crystal; symmetry; system; theory; remark; result; experiment
Li₂Be₂CTe; P4mm; -; LDA; -; average DOS within approximately ±0.2 eV of the Fermi level 0.174 states/eV per atom; -
CrSe₂ (chromium diselenide); -; atomically thin sheet, +1% uniaxial strain in its plane, at right angles to a shortest lattice vector; r2SCAN; -; "average DOS within approximately ±0.2 eV of the Fermi level 0.595 states/eV per atom; spin polarisation near the Fermi level 73.37 %; maximum atom-resolved spin moment 2.653 Bohr magnetons; strain energy 0.636 meV per atom; 2D uniaxial stress σ (positive in tension) 0.530 N/m"; -
IrCoAl2; P4/mmm; +0.8% uniaxial strain along [100]; LDA; -; "average DOS within approximately ±0.2 eV of the Fermi level 0.372 states/eV per atom; average electron speed at the Fermi level 3.482 10⁵ m/s; maximum atom-resolved spin moment 0.001 Bohr magnetons"; -
CdZnO2; P-6m2; -; PBE; doubtful; average DOS within approximately ±0.2 eV of the Fermi level 0.019 states/eV per atom; -
1T-germanium diselenide; -; on the lattice of SnSe2; rVV10; doubtful; average DOS within approximately ±0.2 eV of the Fermi level 0.422 states/eV per atom; -
CdPbTe2; P4/mmm; at 4 GPa; PBEsol; -; "average DOS within approximately ±0.2 eV of the Fermi level 0.227 states/eV per atom; average electron speed at the Fermi level 5.356 10⁵ m/s"; -
TaInSe₂; P6̄m2; -; PBEsol; -; "average DOS within approximately ±0.2 eV of the Fermi level 0.385 states/eV per atom; average electron speed at the Fermi level 4.483 10⁵ m/s; free-carrier plasma energy averaged over all directions 3.344 eV; unscreened plasma energy in the basal plane 3.539 eV; ρ × λ (directional average) 24.72 10⁻¹⁶ Ω m²; ρλ perpendicular to the c-axis 22.10 10⁻¹⁶ Ω m²"; -
MnAs; P63/mmc; -; LDA; -; "average DOS within approximately ±0.2 eV of the Fermi level 0.959 states/eV per atom; average electron speed at the Fermi level 3.103 10⁵ m/s; spin polarisation near the Fermi level -34.61 %; maximum atom-resolved spin moment 1.897 Bohr magnetons"; ordered moment 2.7 μB (powder, for Mn, 293 K, form factor extrapolated to H = 0, neutron diffraction)
fcc rhodium metal; -; -; PBE; -; "average DOS within approximately ±0.2 eV of the Fermi level 1.371 states/eV per atom; average electron speed at the Fermi level 5.853 10⁵ m/s; arithmetic mean of the Voigt and Reuss shear moduli 157.3 GPa; Young's modulus (Voigt–Reuss–Hill average) 393.5 GPa; C11 422.9 GPa; C12 182.8 GPa"; shear modulus 149.19 GPa (298 K, average of experimental values), Young's modulus 380 GPa (fcc, sample of hardness 135 HB), C11 412.6 GPa (single crystal, 300 K), C12 194 GPa (single crystal)
HfNb; R-3m; -; PW91; -; "average DOS within approximately ±0.2 eV of the Fermi level 1.490 states/eV per atom; average electron speed at the Fermi level 4.727 10⁵ m/s"; -
HgGaSeTe; P4/mmm; -; LDA; -; "average DOS within approximately ±0.2 eV of the Fermi level 0.431 states/eV per atom; average electron speed at the Fermi level 7.957 10⁵ m/s"; -
Ba₆In₂NF; Fm3̄m; -3.6% uniaxial strain along [001]; PBEsol; -; "average DOS within approximately ±0.2 eV of the Fermi level 0.870 states/eV per atom; strain energy 5.075 meV per atom; uniaxial stress (+ tensile, − compressive) -1.452 GPa"; -
Ba₂GaFeO₄F₂; I4/mmm; on the lattice of Ba2ScGaO4F2; PBEsol; doubtful; "average DOS within approximately ±0.2 eV of the Fermi level 0.256 states/eV per atom; spin polarisation near the Fermi level -61.29 %"; -
GeSnSe₂Te; R3m; -; vdW-DF-cx; -; average DOS within approximately ±0.2 eV of the Fermi level 0.383 states/eV per atom; -
RuAl (ruthenium aluminide); P6̄m2; on the lattice of CoAl; revPBE; -; "average DOS within approximately ±0.2 eV of the Fermi level 0.527 states/eV per atom; average electron speed at the Fermi level 6.170 10⁵ m/s"; -
Ag2Te; Cmce; -; PBEsol; -; "average DOS within approximately ±0.2 eV of the Fermi level 0.115 states/eV per atom; arithmetic mean of the Voigt and Reuss shear moduli 11.15 GPa; Young's modulus (Voigt–Reuss–Hill average) 31.72 GPa; ΔE relative to P21/c 61.78 meV per atom; ν (Hill average) 0.423; v_L (polycrystal) 3.150 km/s"; -
Fe₂Co₅Ni; P4/mmm; -; MS2; -; "average DOS within approximately ±0.2 eV of the Fermi level 0.767 states/eV per atom; spin polarisation near the Fermi level -57.10 %; maximum atom-resolved spin moment 2.655 Bohr magnetons"; -
Au₂O₂Se; I4/mmm; on the lattice of Bi2O2Se; PBE; doubtful; average DOS within approximately ±0.2 eV of the Fermi level 0.592 states/eV per atom; -
TiSi (titanium monosilicide); Cmmm; +1.6% biaxial strain in the (010) plane; PBE; -; "average DOS within approximately ±0.2 eV of the Fermi level 0.540 states/eV per atom; strain energy 3.717 meV per atom; mean biaxial stress (tension positive) 2.648 GPa"; -
ScBi (scandium bismuthide); Fm3̄m; on the lattice of ScSb; LDA; -; "average DOS within approximately ±0.2 eV of the Fermi level 0.195 states/eV per atom; average electron speed at the Fermi level 6.906 10⁵ m/s; arithmetic mean of the Voigt and Reuss shear moduli 40.32 GPa; Young's modulus (Voigt–Reuss–Hill average) 105.5 GPa; C11 218.5 GPa; C12 28.43 GPa"; -
TiWNi₄; C2/m; +2% biaxial strain in the (010) plane; PBEsol; -; average DOS within approximately ±0.2 eV of the Fermi level 0.712 states/eV per atom; -
CuAl₃; R3̄m; +1.5% biaxial strain in the (11-20) plane; r2SCAN; -; "average DOS within approximately ±0.2 eV of the Fermi level 0.342 states/eV per atom; average electron speed at the Fermi level 10.58 10⁵ m/s"; -
Ti; Fm-3m; -1.5% biaxial strain in the (110) plane; PBEsol; -; "average DOS within approximately ±0.2 eV of the Fermi level 1.611 states/eV per atom; average electron speed at the Fermi level 3.647 10⁵ m/s; strain energy 4.857 meV per atom; mean biaxial stress (tension positive) -2.777 GPa"; -
Pt₂Ni₂GeSi₃; Pm; -1.6% biaxial strain in the (001) plane; PBEsol; -; "average DOS within approximately ±0.2 eV of the Fermi level 0.359 states/eV per atom; strain energy 6.426 meV per atom; mean biaxial stress (tension positive) -4.598 GPa"; -